Computed values

cubic perovskite CsCaCl3, -3% biaxial strain in the (110) plane by GW (G0W0 from PBE) -> calculated bandgap energy 8.17 eV
tetragonal SrCaZr2O6 (space group P4/mmm) by PBE+rVV10L -> calculated bandgap energy 3.35 eV
Pb2SSe (space group P4/mmm), +1.2% biaxial strain in the (110) plane by HSE -> calculated bandgap energy 0.57 eV; vs observed: unstrained PbS0.5Se0.5 (alloy, Fm-3m): band gap 0.33 eV (300 K)
rhombohedral CdZrO3 (space group R3c), +0.5% biaxial strain in the (10-10) plane by GGA-PBEsol -> calculated bandgap energy 2.54 eV
tetragonal HfSi5N8 (space group I-4) by B3LYP -> calculated bandgap energy 5.33 eV
orthorhombic MgZn3S4 (space group Pmc2_1) by HSE06@PBE -> calculated bandgap energy 3.64 eV; vs observed: Zn0.75Mg0.25S (alloy, P63mc): band gap 3.95 eV (film, 300 K, optical transmission)
orthorhombic BaSnHf2O6 (space group Pmm2), +0.8% biaxial strain in the (001) plane by GGA-PBEsol -> calculated bandgap energy 3.09 eV
monoclinic MgZn5S6 (space group Cm), at 2 GPa by PBE0@PBE -> calculated bandgap energy 4.20 eV
hexagonal HfNb5N6 (space group P-6m2), +1.2% uniaxial strain along [11-20] by GGA-PBEsol -> calculated bandgap energy 0.00 eV
rhombohedral CoNiSi4 (space group R-3m), +2% biaxial strain in the (0001) plane by LDA (VWN) -> calculated bandgap energy 0.00 eV
stannite Cu2HgGeS4 (space group I-42m), +0.75% uniaxial strain along [110] by GGA-PBEsol -> calculated bandgap energy 0.00 eV; vs observed: unstrained Cu2HgGeS4 (high-temperature orthorhombic, Pmn21): band gap 1.6 eV
trigonal Cs2TiF6 (space group P-3m1) by GGA-PBE -> calculated bandgap energy 4.99 eV